{"compound": "LuScO3", "space_group": "P63cm", "system": "(11-20) surface", "method": "r2SCAN meta-GGA", "γ_surf [J/m^2]": 1.17}
{"compound": "BiCuTe₂ (bismuth copper telluride)", "space_group": "Pnma", "system": "neutral Bi monovacancy", "method": "r2SCAN meta-GGA", "change in net magnetic moment per vacancy [Bohr magnetons]": 0.00}
{"compound": "Ti6Co5", "space_group": "Cmmm", "method": "r2SCAN meta-GGA", "E_form [eV/atom]": -0.27}
{"compound": "α2-Ti₃Ga", "method": "r2SCAN meta-GGA", "V/N [Å³ per atom]": 16.2, "experiment": "volume 16.54 Å³/atom (diffraction)"}